Computed values

Compound & Space group & Case & Method & Remark & Result & expt. \\
\hline
Se$_3$Te$_5$W$_4$ & #156 & Sb atom occupying a Te lattice site (site 3 of 5), sublattice concentration 1/15 & r2SCAN+rVV10 & - & a-axis length 3.451 Å; c-axis lattice parameter 27.40 Å; ⟨d$_{NN}$⟩ (dopant site, 3-fold coordination) 2.752 Å; lattice volume change on a per-atom basis -0.414 % & - \\
PtS & #84 & Re atom occupying a Pt lattice site (site 2 of 3), sublattice concentration 1/16 & r2SCAN & - & a-axis length 6.493 Å; c-axis lattice parameter 6.548 Å; ⟨d$_{NN}$⟩ (dopant site, 4-fold coordination) 2.375 Å; lattice volume change on a per-atom basis 0.281 % & - \\
HfN$_6$NbTi$_4$ & #99 & - & r2SCAN & - & a-axis length 3.064 Å; c-axis lattice parameter 12.97 Å & - \\
Ga$_2$S$_3$ & #109 & Al atom occupying a Ga lattice site, sublattice concentration 1/16 & r2SCAN & - & a-axis length 6.776 Å; c-axis lattice parameter 10.64 Å; ⟨d$_{NN}$⟩ (dopant site, 4-fold coordination) 2.273 Å; lattice volume change on a per-atom basis -0.104 % & - \\
InNb$_6$Ru & #200 & - & r2SCAN & - & a-axis length 5.218 Å & - \\
Ru2CoNi2Al5 & P4/mmm & Mo substituting for Ru, 1 in 8 & r2SCAN & - & a-axis length 2.956 Å; c-axis lattice parameter 14.26 Å; ⟨d$_{NN}$⟩ (dopant site, 14-fold coordination) 2.776 Å; lattice volume change on a per-atom basis 0.928 % & - \\
HgMgSe$_2$ & #1 & - & HSE06 & - & a-axis length 4.063 Å; b 6.705 Å; c-axis lattice parameter 8.153 Å & - \\
Al$_2$Ga$_4$N$_3$P$_3$ & #3 & - & PBEsol & - & a-axis length 4.971 Å; b 4.934 Å; c-axis lattice parameter 7.827 Å & - \\
RbTlAu2I4 & I222 & - & HSE06 & - & a-axis length 8.498 Å; b 8.931 Å; c-axis lattice parameter 9.190 Å; density ρ 5.673 g/cm³; avg. NN distance r$_{NN}$ 2.844 Å; shortest interatomic distance 2.579 Å & - \\
H$_5$MnRb$_3$ & #140 & - & r2SCAN & not the ground state & a-axis length 7.910 Å; c-axis lattice parameter 12.04 Å & - \\
Co3Cu & P-6m2 & - & r2SCAN & - & a-axis length 2.472 Å; c-axis lattice parameter 8.258 Å; density ρ 9.135 g/cm³; avg. NN distance r$_{NN}$ 2.463 Å; average nearest-neighbor distance around Cu (CN = 12) 2.515 Å & - \\
CoFeGa$_2$Hf$_2$Ir$_2$ & #115 & Al atom occupying a Ga lattice site, doped with 25% aluminum & PBEsol & - & a-axis length 4.339 Å; c-axis lattice parameter 6.127 Å; ⟨d$_{NN}$⟩ (dopant site, 8-fold coordination) 2.639 Å; lattice volume change on a per-atom basis -0.006 % & - \\
Hf3ZrO8 & I-42m & In substituting for Hf (site 2 of 2), 1 in 12 & r2SCAN & - & a-axis length 5.081 Å; c-axis lattice parameter 10.44 Å; ⟨d$_{NN}$⟩ (dopant site, 4-fold coordination) 2.110 Å; lattice volume change on a per-atom basis 0.737 % & - \\
L10 CoPt & P4/mmm & Pb substituting for Co, 1 in 16 & PBEsol & - & a-axis length 2.682 Å; c-axis lattice parameter 3.708 Å; ⟨d$_{NN}$⟩ (dopant site, 12-fold coordination) 2.769 Å; lattice volume change on a per-atom basis 2.935 % & - \\
Ca$_2$MoO$_6$Sc & #12 & Ta atom occupying a Mo lattice site, sublattice concentration 1/4 & r2SCAN & - & a-axis length 9.553 Å; b 5.617 Å; c-axis lattice parameter 5.576 Å; ⟨d$_{NN}$⟩ (dopant site, 6-fold coordination) 1.984 Å; lattice volume change on a per-atom basis 0.486 % & - \\
HfVGa & I4/mmm & W substituting for V, 1 in 10 & r2SCAN & - & a-axis length 3.703 Å; c-axis lattice parameter 14.65 Å; ⟨d$_{NN}$⟩ (dopant site, 8-fold coordination) 2.658 Å; lattice volume change on a per-atom basis 0.364 % & - \\
Fe$_3$Si$_2$W & #123 & - & r2SCAN & - & a-axis length 2.719 Å; c-axis lattice parameter 8.985 Å; density ρ 10.19 g/cm³; avg. NN distance r$_{NN}$ 2.385 Å; average nearest-neighbor distance around W (CN = 12) 2.659 Å & - \\
La2Pd3AlSi4 & P-4m2 & - & r2SCAN & - & a-axis length 4.228 Å; c-axis lattice parameter 10.34 Å & - \\
CrRh$_3$ & #221 & As atom occupying a Rh lattice site, sublattice concentration 1/24 & PBEsol & - & a-axis length 3.745 Å; ⟨d$_{NN}$⟩ (dopant site, 12-fold coordination) 2.674 Å; lattice volume change on a per-atom basis 0.485 % & - \\
SSe$_7$Sn$_3$Ti & #156 & - & r2SCAN+rVV10 & - & a-axis length 3.749 Å; c-axis lattice parameter 24.59 Å & - \\
PtSiTa & #216 & - & r2SCAN & - & a-axis length 5.974 Å; density ρ 12.59 g/cm³; avg. NN distance r$_{NN}$ 2.587 Å; average nearest-neighbor distance around Pt (CN = 8) 2.587 Å & - \\
Cs2Cd2OSe2 & C2/m & Br substituting for Se, 1 in 8 & r2SCAN & - & a-axis length 13.51 Å; b 4.457 Å; c-axis lattice parameter 8.341 Å; ⟨d$_{NN}$⟩ (dopant site, 3-fold coordination) 3.060 Å; lattice volume change on a per-atom basis 2.893 % & - \\
BaH$_2$I$_2$O$_7$ & #15 & S atom occupying an O lattice site (site 4 of 4), sublattice concentration 1/14 & PBEsol & - & a-axis length 13.68 Å; b 8.167 Å; c-axis lattice parameter 9.261 Å; mean shortest interatomic distance from the doping site 2.290 Å; lattice volume change on a per-atom basis 7.343 % & - \\
Cu$_3$In$_2$ & #164 & - & r2SCAN & - & a-axis length 4.227 Å; c-axis lattice parameter 5.366 Å & - \\
Pb$_3$S$_2$Se$_4$Sn$_3$ & #164 & Sb atom occupying a Sn lattice site (site 1 of 2), sublattice concentration 1/12 & r2SCAN & - & a-axis length 4.264 Å; c-axis lattice parameter 21.04 Å; ⟨d$_{NN}$⟩ (dopant site, 6-fold coordination) 2.957 Å; lattice volume change on a per-atom basis 0.504 % & - \\
Al$_4$As$_6$Ga$_3$P & #8 & Ge atom occupying a Ga lattice site (next to 2 As and 2 P), sublattice concentration 1/6 & r2SCAN & - & a-axis length 13.23 Å; b 4.029 Å; c-axis lattice parameter 11.92 Å; ⟨d$_{NN}$⟩ (dopant site, 4-fold coordination) 2.478 Å; lattice volume change on a per-atom basis 0.565 % & - \\
YPt2B2C & I4/mmm & - & r2SCAN & - & a-axis length 3.779 Å; c-axis lattice parameter 10.79 Å & a = 3.79, c = 10.71 Å \\
YBiV2O8 & I-4m2 & H substituting for O (site 2 of 2), 4.17% H & HSE06 & - & a-axis length 7.237 Å; c-axis lattice parameter 6.343 Å; mean shortest interatomic distance from the doping site 1.729 Å; lattice volume change on a per-atom basis 0.580 % & - \\
MgRh$_3$Ti$_2$ & #123 & - & r2SCAN & - & a-axis length 3.113 Å; c-axis lattice parameter 9.195 Å & - \\
BGa$_2$P$_3$ & #8 & In atom occupying a B lattice site, sublattice concentration 1/6 & r2SCAN & - & a-axis length 6.397 Å; b 11.08 Å; c-axis lattice parameter 6.409 Å; ⟨d$_{NN}$⟩ (dopant site, 4-fold coordination) 2.488 Å; lattice volume change on a per-atom basis 4.331 % & - \\
C$_2$HfZr & #156 & Ta atom occupying a Zr lattice site (site 2 of 3), sublattice concentration 1/9 & r2SCAN & - & a-axis length 3.295 Å; c-axis lattice parameter 16.14 Å; ⟨d$_{NN}$⟩ (dopant site, 6-fold coordination) 2.275 Å; lattice volume change on a per-atom basis -1.023 % & - \\
orthorhombic BeN$_2$Si & - & vanadium atom occupying a Si lattice site, sublattice concentration 1/8 & HSE06 & - & a-axis length 5.012 Å; b 5.753 Å; c-axis lattice parameter 4.671 Å; ⟨d$_{NN}$⟩ (dopant site, 4-fold coordination) 1.853 Å; lattice volume change on a per-atom basis 1.639 % & - \\